DFT results

Sn3CdO4 [Amm2], on the lattice of Sn3ZnO4 by PBE -> theoretical band-gap energy 0.00 eV
MgO [Fm-3m], -1.5% uniaxial strain along [110] by GLLB-SC -> theoretical band-gap energy 8.01 eV [observed: unstrained MgO (Fm-3m): band gap = 7.8 eV]
LaAlO3 [Imma] by GW (G₀W₀@PBEsol) -> theoretical band-gap energy 5.38 eV [observed: LaAlO3 (perovskite): band gap = 5.6 eV (d-state bandgap)]
ScInN2 [Fd-3m] by PBE0+D3(BJ) -> theoretical band-gap energy 3.57 eV
WMo3Se8 [Imm2] by mBJ -> theoretical band-gap energy 1.04 eV
In2AlAs3 [Imm2] by PBE0@PBE -> theoretical band-gap energy 1.58 eV
wurtzite AlN [P63mc] by HSEsol -> theoretical band-gap energy 5.52 eV [observed: band gap = 6.2 eV (wurtzite, 298 K)]
InAl3O6 [R3], -1% isotropic strain within the (0001) plane by HSE06@PBE -> theoretical band-gap energy 5.56 eV
Fe2CoNi2 [R-3m], +0.75% isotropic strain within the (0001) plane by PBEsol -> theoretical band-gap energy 0.00 eV
MgZn3O4 [I-42m], +1.2% isotropic strain within the (001) plane by PBEsol -> theoretical band-gap energy 1.23 eV [observed: MgZn3O4 (alloy, P63mc): band gap = 3.83 eV (film, optical absorption)]
Li8GeO6 [R-3], -0.8% isotropic strain within the (0001) plane by HSE06 -> theoretical band-gap energy 6.12 eV
β-InSe [P63/mmc] by LDA (remark: doubtful: the gap is so narrow that the bands may be crossed or inverted) -> theoretical band-gap energy 0.13 eV [observed: band gap = 1.34 eV (12 K, photoluminescence)]
2H-WSe2, ε_[1-100] = -1.6%, uniaxial by B3PW91 -> theoretical band-gap energy 1.79 eV [observed: unstrained WSe2 (P63/mmc): band gap = 1.16 eV (single crystal, indirect, photocurrent spectroscopy)]
CuPt-ordered Ga2PAs [R3m] by HSE06+D3(BJ) -> theoretical band-gap energy 1.91 eV [observed: GaP0.5As0.5 (alloy, F-43m): band gap = 2.05 eV]
LuVIn [Fmm2], +1.5% biaxial strain in the (010) plane by LDA -> theoretical band-gap energy 0.00 eV
HfTiO4 [I-4m2], -1.6% isotropic strain within the (001) plane by PBE -> theoretical band-gap energy 2.43 eV [observed: HfTiO4 (orthorhombic, Pbcn): optical gap = 3.42 eV (film, annealed, indirect allowed transition, XPS Hf:Ti 0.38:0.62, optical absorption)]
Bi4P3Cl3 [C2/m], -0.75% isotropic strain within the (001) plane by LDA -> theoretical band-gap energy 0.00 eV
Ba3SnTi2O9 [P4/mmm] by HSE06 -> theoretical band-gap energy 3.18 eV
MnFe2 [Cmmm], +1.5% biaxial strain in the (001) plane, other dimensions held by revPBE -> theoretical band-gap energy 0.00 eV
wurtzite ZnS [P63mc] by HSE06@PBE -> theoretical band-gap energy 3.46 eV [observed: band gap = 3.91 eV (2H, 2 K, gap at Gamma)]
Ga4Al2P5Sb [Pm], on the lattice of Ga4Al2As5Sb by RPBE+D3 -> theoretical band-gap energy 0.26 eV
B2 ZrRu, under 10 GPa by MS2 -> theoretical band-gap energy 0.00 eV
YSc2GaN4 [I4/mmm] by PBE -> theoretical band-gap energy 0.51 eV
AuCuSn2 [P3m1], +1% uniaxial strain along [0001] by r2SCAN+D3(BJ) -> theoretical band-gap energy 0.00 eV
HfZr3O8 [P-42m], +2% isotropic strain within the (001) plane by GW (G₀W₀@PBE) -> theoretical band-gap energy 5.23 eV
Mg2TiSiO6 [R3] by PBEsol -> theoretical band-gap energy 3.45 eV
Ge4SSe2Te [Pm] by HSE06@PBE -> theoretical band-gap energy 1.04 eV
InZnBiS4 [I-4], under 0.5 GPa by HSE06 -> theoretical band-gap energy 2.04 eV
Nb2O5 [P2/m] by HSEsol -> theoretical band-gap energy 2.95 eV [observed: band gap = 3.1 eV (monoclinic, powder, diffuse reflectance spectroscopy)]
PbS [Cmcm] by HSEsol -> theoretical band-gap energy 1.55 eV [observed: PbS (cubic, Fm-3m): band gap = 0.41 eV (298 K)]
double hexagonal close-packed Mg, input structure in space group P63/mmc by PBEsol -> theoretical band-gap energy 0.00 eV [observed: Mg (phase not stated): band gap = 0 eV (a metal, no gap)]
MgZnTe2 [R-3m] by vdW-DF-C09 -> theoretical band-gap energy 0.00 eV